DFT results

HfZr₂TiO₈ (space group Pm, No. 6), -1% equibiaxial strain in (010) by DFT (PBE) -> maximum first-shell Zr–neighbour separation r_max 2.332 angstrom, ε⊥ (normal to the (010) plane) 0.719 %
Cd₂Zn₂S₃Se (space group P3m1, No. 156), -1.5% equibiaxial strain in (0001) by DFT (PBEsol) -> volume per atom 22 Å^3/atom
Ga₂B₂N₃As (space group Pmm2, No. 25) by optB88-vdW -> effective mass of electrons 0.36 m₀
SrPdZnGe2 (space group I-4m2), +3% uniaxial strain along [100] by PET-OMat-S (machine-learned potential) -> strain energy Es 4.421 meV per atom, σ (uniaxial, tension positive) 2.432 GPa
δ-tungsten mononitride (space group P-6m2, No. 187), +2% equibiaxial strain in (0001) by DFT (PBEsol) -> D(E) averaged from about 0.2 eV below to about 0.2 eV above EF 0.497 states/eV per atom, mean Fermi velocity ⟨vF⟩ 7.106 10⁵ m/s, strain energy Es 16.56 meV per atom, mean in-plane stress (negative in compression) 12.70 GPa
ZrC (zirconium carbide) (space group Fm-3m, No. 225), same cell size and shape as ZrN by DFT (PBEsol) -> D(E) averaged from about 0.2 eV below to about 0.2 eV above EF 0.143 states/eV per atom, Hill-averaged shear modulus GH 204.0 GPa, Young's modulus (Voigt–Reuss–Hill average) 504.9 GPa, elastic tensor component C11 685.5 GPa, elastic tensor component C12 137.9 GPa, elastic tensor component C44 167.3 GPa; vs measured: unstrained ZrC (B1, Fm-3m): shear modulus = 178 GPa (300 K); unstrained ZrC (cubic, Fm-3m): C12 = 98.7 GPa (single crystal, 298 K), C44 = 159.3 GPa (single crystal, 298 K); unstrained ZrC (face-centred cubic, Fm-3m): Young's modulus = 380 GPa (293 K); unstrained ZrC (rock salt (B1), Fm-3m): C11 = 470 GPa
KLaSn₂O₆ (space group P4/mmm, No. 123) by DFT (PBEsol) -> volume per atom 13 Å^3/atom
WTi₃Si₄ (space group Pmm2, No. 25), uniaxial strain ∥ [001]: -1.5% by DFT (PBEsol) -> volume per atom 14 Å^3/atom
TmAgGe (space group P-62m) by DFT-LDA -> D(E) averaged from about 0.2 eV below to about 0.2 eV above EF 3.932 states/eV per atom, spin polarisation of the electronic states near the Fermi level -88.78 %, largest on-site spin moment 1.377 μ_B; vs measured: ordered moment = 6.3 μB (for Tm, give or take 0.1, at 2 K, by neutron diffraction, on a single crystal)
Co₃Sn₂ (space group R-3m, No. 166) by DFT (PBEsol) -> D(E) averaged from about 0.2 eV below to about 0.2 eV above EF 1.204 states/eV per atom, spin polarisation of the electronic states near the Fermi level -50.65 %, largest on-site spin moment 0.451 μ_B
MnFe2PdNi2 (space group Cm), +2.4% biaxial strain in the (001) plane by DFT (PBEsol) -> D(E) averaged from about 0.2 eV below to about 0.2 eV above EF 0.804 states/eV per atom, spin polarisation of the electronic states near the Fermi level -22.08 %, largest on-site spin moment 3.323 μ_B, strain energy Es 10.42 meV per atom, mean in-plane stress (negative in compression) 5.547 GPa
IrNi₃GeSi₃ (space group Pm, No. 6) by optB86b-vdW -> D(E) averaged from about 0.2 eV below to about 0.2 eV above EF 0.276 states/eV per atom
ZnGeN₂ (zinc germanium nitride) (space group R3m, No. 160), +0.8% equibiaxial strain in (0001) by PET-MAD-S 1.6 (machine-learned potential) -> volume per atom 12 Å^3/atom; vs measured: unstrained ZnGeN2 (Pna21): volume = 11.40 Å³/atom (diffraction)
Fe₂Co₃Pd₃ (space group P4mm, No. 99), same cell size and shape as Fe₂Co₃Ni₃ by DFT (PBEsol) -> average nearest-neighbor distance 2.383 angstrom, mean Pd-site bond distance (CN = 12) 2.518 angstrom
ZrSi5Ge6 (space group Pmm2) by PET-OMAD-S (machine-learned potential) -> volume per atom 22 Å^3/atom
ZnSiN₂ (zinc silicon nitride) (space group R3m, No. 160) by PBE+D4 -> volume per atom 11 Å^3/atom
Ti₃SiSe₈ (space group C2/m, No. 12), -2.4% equibiaxial strain in (100) by GFN1-xTB (tight binding) -> D(E) averaged from about 0.4 eV below to about 0.4 eV above EF 1.072 states/eV per atom, strain energy Es 9.450 meV per atom, mean in-plane stress (negative in compression) -3.875 GPa
Pd₂Si (palladium silicide) (space group P6₃/mmc, No. 194), P = 20 GPa by r2SCAN meta-GGA -> lattice parameter along the a axis 4.095 angstrom, crystal density 10.29 g/cm^3, average nearest-neighbor distance 2.468 angstrom, average Pd-site bond length (first coordination sphere) 2.668 angstrom; vs measured: Pd2Si (P-62m) at ambient pressure: density = 9.59 g/cm³
TaSi₅C₂Ge₄ (space group Pm, No. 6) by PET-MAD-S 1.6 (machine-learned potential) (remark: without LO-TO splitting) -> highest phonon wavenumber at q = 0 (without LO–TO splitting) 901 cm-1
HfTiSi₂N₄O₂ (space group P1, No. 1) by DFT (PBE) -> effective mass of electrons 1.86 m₀
W₃SeO₁₂ (space group Pmm2, No. 25) by r2SCAN meta-GGA -> E_f -1.7 eV/atom
K3Sb (space group P63/mmc) by DFT (PBEsol) -> lowest Γ-point phonon frequency excluding acoustic modes (imaginary reported as negative) 36.88 cm-1
zinc-blende manganese mononitride, -1% equibiaxial strain in (110) by PET-OMat-S (machine-learned potential) -> strain energy Es 1.143 meV per atom, mean in-plane stress (negative in compression) -2.234 GPa
Ta₄CrC₅ (space group R-3m, No. 166), -1% equibiaxial strain in (10-10) by PET-OMat-S (machine-learned potential) -> volume per atom 11 Å^3/atom
Heusler Co2FeGe (space group Fm-3m) by DFT (PBE) (remark: doubtful) -> D(E) averaged from about 0.2 eV below to about 0.2 eV above EF 0.623 states/eV per atom, spin polarisation of the electronic states near the Fermi level -39.87 %
shandite-type Ni₃Sn₂S₂ (space group R-3m, No. 166), -1% equibiaxial strain in (10-10) by PET-OMat-S (machine-learned potential) -> strain energy Es 1.351 meV per atom, mean in-plane stress (negative in compression) -1.329 GPa
Ga3AlP4 (space group P3m1), +2% uniaxial strain along [0001] by DFT (PBEsol) -> directionally averaged hole effective mass (harmonic mean) 0.275 m₀, strain energy Es 4.104 meV per atom, σ (uniaxial, tension positive) 3.342 GPa
Ba₂TiZrO₆ (space group P4/mmm, No. 123), uniaxial strain ∥ [100]: +1% by PET-OMAD-S (machine-learned potential) -> strain energy Es 1.054 meV per atom, σ (uniaxial, tension positive) 2.469 GPa
VTe₂ (vanadium ditelluride), 2D form by DFT (PBEsol) -> largest on-site spin moment 0.871 μ_B
GeSi₂N₄ (space group P2₁/m, No. 11), +3% biaxial strain in (001), no Poisson relaxation by HSE06@PBE -> theoretical band gap Eg 4.5 eV
PbGeO₄ (space group Cmmm, No. 65) by SevenNet-0+D3(BJ) (machine-learned potential) (remark: without LO-TO splitting) -> highest phonon wavenumber at q = 0 (without LO–TO splitting) 709 cm-1
V₂S₅ (vanadium pentasulfide) (space group I4/mmm, No. 139) by DFT-LDA -> E_f -0.5 eV/atom